| Compound | Symmetry | Case | Functional | Remark | Result | measured |
|---|---|---|---|---|---|---|
| rhombohedral FeF3 | R-3c | - | DFT-r2SCAN | - | maximum spin magnetic moment on a single atom 4.211 μ_B | ordered moment = 4.45 μB (rhombohedral, for Fe, neutron diffraction) |
| SrInVO4 | Pnma | - | PBE+U | - | maximum spin magnetic moment on a single atom 1.910 μ_B | - |
| BiMn₃O₆ | P6₃mc | - | DFT-r2SCAN | - | maximum spin magnetic moment on a single atom 3.760 μ_B | - |
| Mg₂CuV₂O₈ | P2₁/c | - | DFT-r2SCAN | - | maximum spin magnetic moment on a single atom 0.640 μ_B | - |
| GdAuIn | P6̄2m | - | DFT-PBE | - | maximum spin magnetic moment on a single atom 6.788 μ_B | - |
| Ca₂TiCrO₆ | I4/mmm | - | DFT-r2SCAN | - | maximum spin magnetic moment on a single atom 1.910 μ_B | - |
| tetragonal La₄Ni₃O₁₀ | - | uniaxial strain ∥ [001]: +0.5% | DFT-PBEsol | doubtful | maximum spin magnetic moment on a single atom 0.205 μ_B | - |
| Pb₂FeNbO₆ | Pmm2 | opposite spins on successive (100) layers | DFT-PBEsol | - | maximum spin magnetic moment on a single atom 3.771 μ_B | PbFe0.5Nb0.5O3 (alloy, rhombohedral perovskite, R3): ordered moment = 0.8 μB (polycrystal, for Fe, 77 K, neutron diffraction) |
| Zr₂VRu₃Si₃ | Amm2 | uniaxial strain ∥ [100]: -3% | DFT-PBEsol | doubtful | maximum spin magnetic moment on a single atom 0.332 μ_B | - |
| Ba2MnMoO6 | I4/mmm | - | RPBE | not the ground state | maximum spin magnetic moment on a single atom 4.112 μ_B | Ba2MnMoO6 (Fm-3m): ordered moment = 3.87 μB (for Mn, 1.5 K, neutron powder diffraction) |
| EuCr₄Tl₈ | I4/mmm | - | PBE+U | - | maximum spin magnetic moment on a single atom 6.760 μ_B | - |
| PbMnI₄ | R3̄m | biaxially strained by +1% in the (0001) plane | LDA+U | - | maximum spin magnetic moment on a single atom 4.555 μ_B | - |
| BiSbV₂O₈ | Imm2 | - | PBE+U | - | maximum spin magnetic moment on a single atom 1.170 μ_B | - |
| NiCu₂ | Fm3̄m | fixed NiPt₂ cell | PW91 | - | maximum spin magnetic moment on a single atom 0.000 μ_B | - |
| Na2NiCl4 | I41/amd | +4.5% biaxial strain in the (001) plane | DFT-PBEsol | - | maximum spin magnetic moment on a single atom 1.438 μ_B; energy difference ΔE with respect to the unstrained lattice 11.22 meV/atom; half-trace of the in-plane stress tensor (compression negative) 1.679 GPa | - |
| cubic SrVO₃ | - | opposite spins on successive (111) layers | DFT-PBE | doubtful | maximum spin magnetic moment on a single atom 0.000 μ_B; total energy referenced to the ferromagnetically initialised calculation -10.80 meV per V atom | - |
| V₂GeO₄F₂ | Pnma | - | DFT-r2SCAN | - | maximum spin magnetic moment on a single atom 1.523 μ_B | - |
| Ge₂VBiS₅ | P3m1 | - | rVV10 | - | maximum spin magnetic moment on a single atom 1.822 μ_B | - |
| CaMnSi₃O₈ | Pc | - | PBE+U | - | maximum spin magnetic moment on a single atom 4.610 μ_B | - |
| GdHgAl | P6₃/mmc | fixed GdHgPb cell | DFT-PBE | - | maximum spin magnetic moment on a single atom 6.888 μ_B | - |
| Sr4Sc2Co2O9 | Fmmm | - | PBE+U | - | maximum spin magnetic moment on a single atom 2.520 μ_B | - |
| Ba₄Cd₃Mn₂As₆ | Cmcm | - | DFT-PBE | - | maximum spin magnetic moment on a single atom 4.000 μ_B | - |
| Mn₅CdO₈ | F222 | - | PBE+U | - | maximum spin magnetic moment on a single atom 4.570 μ_B | - |
| wolframite-type MnReO₄ | - | - | DFT-r2SCAN | - | maximum spin magnetic moment on a single atom 4.420 μ_B | - |
| MgCo₄O₅ | R3m | - | DFT-PBE | - | maximum spin magnetic moment on a single atom 2.486 μ_B | - |
| K₂NiFeF₇ | Imma | - | PBE+U | - | maximum spin magnetic moment on a single atom 4.420 μ_B | - |
| VSSe | - | 2D form | DFT-HSE06 | doubtful | maximum spin magnetic moment on a single atom 1.203 μ_B | - |
| YFe₂SiC | Cmcm | - | DFT-PBE | - | maximum spin magnetic moment on a single atom 0.700 μ_B | - |
| LiFeHf₂O₆ | Pmm2 | under 8 GPa | DFT-r2SCAN | - | maximum spin magnetic moment on a single atom 4.073 μ_B | - |
| CaMnGeO₅ | C2/c | - | DFT-r2SCAN | - | maximum spin magnetic moment on a single atom 2.870 μ_B | - |
| NiO | R3̄m | - | mBJ | - | maximum spin magnetic moment on a single atom 1.735 μ_B | ordered moment = 2 μB (rhombohedral, for Ni, neutron diffraction) |
| KFeSe2 | C2/c | - | PBEsol+U | - | maximum spin magnetic moment on a single atom 3.608 μ_B | ordered moment = 3 μB (for Fe, moment perpendicular to chain) |